First-principles data

crystal, symmetry, system, measured, method, remark, result
Nb3Ga, P42/n, -, Nb3Ga (Pm-3n): bulk modulus = 198 GPa (powder), GGA-PBEsol, -, bulk elastic modulus 178 GPa
monoclinic violet tungsten oxide, -, -, -, r²SCAN, -, net magnetization 0.00 μB per atom
Co2CrAl, Fm-3m, (110) surface, -, the study of adsorption in BEEF-vdW (on RPBE's structures), -, BEEF-vdW ensemble uncertainty in the H adsorption energy 0.08 eV; BEEF-vdW ensemble uncertainty in the S adsorption energy 0.18 eV; BEEF-vdW ensemble uncertainty in the adsorption energy difference between H and S 0.15 eV
half-Heusler TaRuSb, -, start: r²SCAN, -, G₀W₀@r2SCAN, -, lowest direct r2SCAN+G0W0 bandgap 2.15 eV; minimum direct gap minus fundamental gap from G0W0 on top of r2SCAN 1.21 eV
FeZr3I3, P21/m, (001) surface, -, r²SCAN, -, "Ead (intact H2, r2SCAN) -0.11 eV"
Cu2ZnSnTe2Se2, C2, pair: Cu Zn, -, "a learned potential, in random cells that it relaxed and DFT didn't", -, MLFF-predicted energy of ordering for MLFF-relaxed structures not relaxed in DFT 12 meV/atom
Mg8Ge7SiAs12P4, P1, -, -, r2SCANh, -, calculated bandgap 2.02 eV
K2Ir3O8, C2/m, -, -, r²SCAN, -, shear modulus 29 GPa; Young modulus 76 GPa
Ni20Si12N, P-31m, spin polarization neglected, -, r²SCAN, -, formation energy from the elements -0.39 eV atom⁻¹
Cu2CdGeTeSe3 (010), Cm, -, -, RPBE, relaxed again to a volume 9% larger than its try's, RPBE adsorption energy of CO -0.63 eV
CuSiAsTe (11-20), R3m, -, -, r²SCAN, -, E_ads(H) from r2SCAN -0.75 eV
K2SnAs2, Ibam, -, -, r2SCAN+rVV10, -, calculated bandgap 1.31 eV
kagome-staircase nickel orthovanadate, -, -, -, "HSE06 (on a learned potential's structures, which DFT didn't relax again where its forces were small, with any size correction from that potential's own relaxations, and in HSE06's lattice)", -, HSE06 diffusion barrier for interstitial copper along the most favourable path 0.739 eV
Bi2SeS2 (0001), R-3m, -, -, r2SCAN+D4, -, E_surf 0.12 J m⁻²
YInS3, P212121, -, -, HSEsol, -, formation energy from the elements -1.49 eV atom⁻¹
PdPtGe2, P21/m, -, -, r²SCAN, -, V/N 16.3 Å^3/atom
PrAl2Si2, P-3m1, -, -, GGA-PBEsol, 4f levels left out, calculated bandgap 0.00 eV
pyrochlore erbium titanate, -, -, -, r2SCANh, -, formation energy from the elements -3.72 eV atom⁻¹
Zn2GaO2N, P63mc, -, -, HSE, -, calculated bandgap 2.48 eV
Ba2PrSbO6, R-3, -, -, HSE, 4f levels left out, calculated bandgap 5.70 eV
SrBeSbH, P3m1, -, -, r2SCAN+rVV10, -, crystal density 4.81 g cm⁻³; energy above the convex hull of competing phases -98 meV/atom; cohesive energy (E_coh) 3.49 eV atom⁻¹
zirconium dialuminide (ZrAl2), Fd-3m, (110) surface plane, -, r²SCAN, -, WF 4.19 eV
Rh5InAl4, P4/mmm, -, -, r²SCAN, -, mean energy for a set of vacant lattice sites 1.07 eV
monoclinic lithium stannate, C2/c, -, -, HSE, -, calculated bandgap 5.19 eV